First-principles data

We ran evGW@r2SCAN on Cs2 O3 W1 (P-62c) and found that its calculated Eg (direct) is 5.508 eV.

When GaTaO4 (gallium tantalate) (Cmmm) is calculated with PBEsol, the calculated Eg (direct) is 2.011 eV.

We ran rVV10 on C2H8AtN (C2/m) and found that its calculated Eg (direct) is 3.549 eV.

We ran B3LYP on Li2HPS4 (P1) and found that its calculated Eg (direct) is 4.140 eV.

When C8H6Te2 (P2_1/c) is calculated with r2SCAN+D3(BJ), the calculated Eg (direct) is 2.128 eV.

When C14H22Cl2Cu2N4O2 (P-1) (at 2 GPa) is calculated with DD-RSH-CAM, the calculated Eg (direct) is 2.474 eV.

We ran HSE06@PBE on Bi1 O6 Pb2 Ta1 (C2/m) and found that its calculated Eg (direct) is 3.237 eV.

When Ba2 La2 O5 (P2_1/c) is calculated with PBEsol, the calculated Eg (direct) is 3.832 eV.

When Rb2Ag2HfTe4 (C2/m) is calculated with ωB97X, the calculated Eg (direct) is 4.873 eV.

We ran HSE06 on Ba3 Mo1 O6 (C2/m) (+2.25% shear strain between [100] and [010]) and found that its calculated Eg (direct) is 3.762 eV, its directionally averaged hole effective mass (harmonic mean) is 1.752 mₑ, its E_strain is 0.157 meV atom⁻¹ and its shear stress is 0.211 GPa.

When S3 Se2 Zn5 (R3m) (-0.75% uniaxial strain along [0001]) is calculated with r2SCANh, the calculated Eg (direct) is 2.698 eV.

When Al3 B2 Ga1 N6 (P3m1) is calculated with HSE06@PBE, the calculated Eg (direct) is 5.010 eV.

We ran LDA (VWN) on I2 S1 Sr2 (R-3m) and found that its calculated Eg (direct) is 3.301 eV.

When CTe2 (carbon ditelluride) (Pbcn) (at 1.5 GPa) is calculated with LDA, the calculated Eg (direct) is 0.524 eV.

When Mg2CdZnO4 (Pm) (+1.6% uniaxial strain along [100]) is calculated with HSE06@PBE, the calculated Eg (direct) is 2.929 eV.

We ran HSE06+D3(BJ) on S7 Se3 Ti2 Zr3 (P3m1) and found that its calculated Eg (direct) is 0.389 eV.

When In5 Li1 S4 Se4 (P-42m) (-2% uniaxial strain along [110]) is calculated with GW (G₀W₀@HSE06), the calculated Eg (direct) is 2.447 eV.

When Al2Se3 (wurtzite, P63mc) is measured, the band gap is 3.1 eV (298 K). We ran HSE06 on Al2Se3 (I41md) and found that its calculated Eg (direct) is 3.554 eV, its Hill shear modulus is 17.30 GPa, its polycrystalline Young's modulus (Hill) is 42.92 GPa, its elastic stiffness coefficient c11 is 70.51 GPa, its elastic stiffness coefficient c12 is 11.80 GPa and its elastic stiffness coefficient c13 is 10.65 GPa.

We ran N12-SX on Ir1 S6 Sn1 V1 (Cm) and found that its calculated Eg (direct) is 1.027 eV.

When Sb2 Te1 Zn1 (R3m) is calculated with HSE06+D3(BJ), the calculated Eg (direct) is 0.653 eV and the directionally averaged hole effective mass (harmonic mean) is 0.251 mₑ.

When Ba1 Cu1 P1 Se4 (I-4) (on the lattice of BaCuPS4) is calculated with r2SCAN0, the calculated Eg (direct) is 3.235 eV.

When C2H18CdN2O12S2 (P-1) (at 1 GPa) is calculated with vdW-DF3-opt1, the calculated Eg (direct) is 4.796 eV.

When unstrained InS (orthorhombic, Pnnm) is measured, the smallest direct gap is 2.58 eV (single crystal, 10 K, optical absorption). We ran HSE06 on InS (indium monosulfide) (Pnnm) (+1.5% uniaxial strain along [001]) and found that its calculated Eg (direct) is 2.612 eV, its directionally averaged hole effective mass (harmonic mean) is 0.683 mₑ, its E_strain is 1.211 meV atom⁻¹ and its σ (uniaxial, tension positive) is 0.996 GPa.

When Pb5 S1 Te5 Zn1 (P3m1) is calculated with HSE06, the calculated Eg (direct) is 1.459 eV and the directionally averaged hole effective mass (harmonic mean) is 0.926 mₑ.